First-principles data

Cs2SnI6 [Fm-3m] by r2SCAN meta-GGA => volume 46.1 Å³ per atom [experiment: volume = 43.67 Å³/atom (293 K, diffraction)]
orthorhombic SnTiS₄ [Imma, no. 74], (110) surface plane, 7.6 Å thick film by DFT (PBE) => surface energy 0.25 J/m²
rhombohedral SnGeSeTe [R3m, no. 160] by rev-vdW-DF2 => theoretical widest gap near the Fermi level 0.422 eV, theoretical gap between filled and empty levels 0.422 eV
BP, (110) film, about 10 Å thick, with Sb for the outermost P by DFT (PBE) => density of states within about 0.2 eV of the Fermi level 0.181 states/eV per atom
chalcopyrite copper gallium selenide [I4̄2d, no. 122], nickel replacing copper (Ni_{Cu}), 1 in every 8 substituted by DFT (PBEsol) => lattice constant a 5.566 Å, lattice constant c 11.07 Å, mean distance from the doped site to its 4 nearest neighbours 2.321 Å, change in volume per atom -0.385 %
orthorhombic Hg₃CdMgS₅ [Imm2, no. 44], silver replacing mercury (Ag_{Hg}) (site 3 of 3), x_Ag = 6.67% by DFT (PBE) => theoretical widest gap near the Fermi level 0.417 eV, theoretical gap between filled and empty levels 0.000 eV
monoclinic AlGa₂NP₂ [Cm, no. 8] by DFT (PBE) => lattice constant a 12.13 Å, lattice constant b 3.671 Å, lattice constant c 5.128 Å, density 3.880 g/cm³, mean distance to the nearest neighbour 2.097 Å, β of the conventional cell 114.7 °
WTe₂ (tungsten telluride), isolated sheet by DFT-LDA => ionization potential 4.97 eV
wurtzite Si₀.₅Ge₀.₅, (101̄0) surface plane, 10.3 Å layer with hydrogen surface passivation by WC => ionization potential 4.41 eV
MgIn2As [Cm] by DFT (PBEsol) => volume 24.0 Å³ per atom
tetragonal GaAlAg₂Te₄ [I4̄, no. 82] by DFT (PBE) => mean electron mass 0.07 electron masses
Mg6SnAs [Amm2], neutral Mg vacancy (next to 2 As and 10 Mg), 32-atom cell by LAK => density of states within about 0.4 eV of the Fermi level 0.309 states/eV per atom